- tetragonal RuAl2 in I4/mmm, tetragonal: HISS computed largest eigenvalue gap in the neighborhood of the Fermi level 0.754 eV, computed electronic gap between occupied and empty levels 0.754 eV; vs expt.: RuAl2 (Fddd): band gap 0.3 eV (polycrystal, 95% dense, Arrhenius fit of resistivity above 500 K)
- tetragonal Ta4W5 in I4/mmm, tetragonal, (101) face, 12.1 Å thick film: r²SCAN+SOC D(E) averaged from about 0.2 eV below to about 0.2 eV above EF 0.758 states/eV per atom
- K3NaFe2O8 in P-3m1, Mn substituting for Fe, 1 in 4: DFT (r2SCAN) cell spin magnetic moment 7 μB, highest spin moment of any atom 1.342 μB
- trigonal ordered Sn0.0625Ge0.75Si0.1875 in P3m1, trigonal, As-on-Si substitution (As_{Si}) (site 2 of 3), substituted fraction x = 1/9: SevenNet-l3i5 (machine-learned potential) substitution energy E_sub 0.11 eV
- tetragonal La2Ni4P3 in I-4m2, tetragonal: MACE-MPA-0 (machine-learned potential) bulk modulus B 121 GPa
- Bi2SSeI2, Cl-on-I substitution (Cl_{I}) (site 2 of 2) in a sheet, substituted fraction x = 1/12: r²SCAN+D3(BJ) (remark: doubtful: it includes the strain energy of another functional's geometry) substitution energy E_sub -0.52 eV
- rhombohedral Zn2InAl3O8 in R-3m, rhombohedral, neutral vacant O site (Va_{O}) (next to 3 Al and 1 Zn), 28-site supercell: hybrid DFT (HSE06) computed largest eigenvalue gap in the neighborhood of the Fermi level 2.295 eV, computed electronic gap between occupied and empty levels 2.295 eV
- orthorhombic ordered PbSe0.6Te0.4 in Immm, orthorhombic, (010) face, 9.4 Å thick film: hybrid DFT (HSE06) surface formation energy 0.20 J m⁻²
- monoclinic WMoSe2Te2 in C2/m, monoclinic, sheet, number of layers: 1: TASK (remark: doubtful) ionization potential 5.44 eV
- tetragonal InBN2 in I-42d, tetragonal, (110) face, 9.5 Å thick film: MGGAC ionization potential 5.21 eV
- tetragonal TaW5Mo4 in P4/mmm, tetragonal, neutral vacant W site (Va_{W}) (site 2 of 3), 40-atom supercell, referenced to the pure elements: DFT (PBEsol) ΔEf 3.49 eV
- tetragonal Ti2NbZn in I4/mmm, tetragonal, neutral Ti on the Zn site (Ti_{Zn}), 36-site supercell: DFT (r2SCAN) D(E) averaged from about 0.4 eV below to about 0.4 eV above EF 1.013 states/eV per atom
- vysotskite (palladium sulfide), Li-on-Pd substitution (Li_{Pd}) (site 3 of 3), substituted fraction x = 1/16: DFT (r2SCAN) substitution energy E_sub -0.36 eV
- tetragonal gallium(III) sulfide (Ga2S3) in I41md, tetragonal, Ge-on-Ga substitution (Ge_{Ga}), 25% Ge substitution: hybrid DFT (HSE06) computed largest eigenvalue gap in the neighborhood of the Fermi level 1.347 eV, computed electronic gap between occupied and empty levels 0.000 eV; vs expt.: undoped Ga2S3 (Cc): band gap 3.2 eV
- orthorhombic ordered Cd0.2Zn0.8S in Imm2, orthorhombic, (100) face, 5.8 Å thick film: r²SCAN+D3(BJ) ionization potential 6.19 eV
- triclinic Sn4Si4C5Ge3 in P1, triclinic: DFT (r2SCAN) D(E) averaged from about 0.4 eV below to about 0.4 eV above EF 0.090 states/eV per atom